compound	symmetry	case	experiment	method	remark	electron work function [eV]
HfTi2N3	Immm, no. 71	(001) surface, d_slab = 4.6 Å	-	PBE	-	3.43
LaY	P-6m2	(11-20) surface, 7.1 Å film	-	LDA	-	3.07
SnSeTe	-	I dopant on a Se site in a sheet, 25% I doping	-	PBE	doubtful	5.06
1T-PtSe2	P-3m1	sheet, 3 layers	-	PBE	-	4.70
TiRuGe	-	(001)-oriented slab, about 12 Å thick, orientation given in the ordered crystal's axes, with tungsten in place of the outermost titanium	-	PBEsol	-	4.25
Fe2GaN	P2_1, no. 4	(100) surface, d_slab = 4.1 Å	-	PBEsol	-	4.40
Li2AgPd	Fm-3m, no. 225	(110) surface, d_slab = 4.2 Å	-	LDA	-	3.73
Zr4CN	Cmmm	(010) surface, 3.8 Å film	-	PBEsol	-	3.49
rutile MoO2	P42/mnm	(001) surface, 6.7 Å film	MoO2 (P21/c): work function 5.9 eV (photoemission spectroscopy)	revPBE	-	3.72
SnMoS2Se2	Pm, no. 6	2D form, 1-layer	-	PBE+D3(BJ)	-	5.70
BiSb3Te6	-	neutral Sb-on-Te antisite (site 5 of 6) in a sheet, periodic cell with 20 atoms	-	LDA	doubtful	5.08
NbWO4	Cmmm, no. 65	(010) surface, d_slab = 14.1 Å	-	LDA	-	5.23
W4Ag	I4/mmm, no. 139	(110) surface, d_slab = 6.8 Å	-	LDA	-	5.00
ZnAl	R-3m	(11-20) surface, 8.6 Å film	-	WC	-	3.79
TaNbN2	Imm2	(100) surface, 4.4 Å film	-	PBE	-	4.01
Pt2Ga3	P-3m1, no. 164	(0001) surface, d_slab = 10.5 Å	-	PBE	-	4.34
Zr2Ni	I4/mcm	(101) surface, 6.0 Å film	-	PBE	-	3.55
L21 TaRu2Al	-	(110) surface, d_slab = 6.5 Å	-	PBEsol	-	4.66
VSnS3Se	P2_1/m, no. 11	2D form, 2-layer-thick film	-	PBE	-	5.67
anatase IrO2	I4_1/amd, no. 141	(110) surface, d_slab = 4.1 Å	-	PBEsol	-	5.25
SiC	P3m1, no. 156	(11-20) surface, d_slab = 6.2 Å	SiC (4H, P63mc): work function 4.5 eV	HSE06	doubtful: the step to a band edge, which was taken from another method's bands, may not hold here	4.90
MnFe	P4/mmm	(101) surface, 5.9 Å film	-	LDA	doubtful	5.47
Pd	-	(10-10)-oriented slab, ~9 Å thick, outermost Pd replaced by Co	-	PBEsol	-	5.04
VTaC2	P4/mmm, no. 123	(110) surface, d_slab = 4.4 Å	-	PBEsol	-	3.75
ordered Si0.75Ge0.25	Cc, no. 9	(010) surface, 13.5 Å film with H-terminated surfaces	-	PBE	-	4.17
SnSb	I-4m2	(100) surface, 5.9 Å film	-	PBEsol	-	3.90
FeOCl-type TiNI	-	2D form, 2-layer-thick film	-	LDA	-	5.56
ordered Sn0.5Ge0.5C	-	neutral Ge vacancy defect in a sheet, periodic cell with 32 atoms	-	PBE	-	4.50
TaS2	R-3m, no. 166	2D form, 4-layer-thick film	TaS2 (P63/mmc): work function 5.6 eV	rVV10	-	5.20
IrNiGeSi	Pmm2, no. 25	(110) surface, d_slab = 4.5 Å	-	r2SCAN	-	4.99
VSe2	P-3m1, no. 164	2D form, 4-layer-thick film	VSe2 (P-3m1): work function 5 eV (film, 1 layer, 300 K, synchrotron photoemission)	LDA	not the ground state; doubtful	5.31
TiNbO4	-	(100)-oriented slab, film thickness ca. 10 Å, Miller indices {110} referred to the underlying tetragonal lattice	-	LDA	-	5.04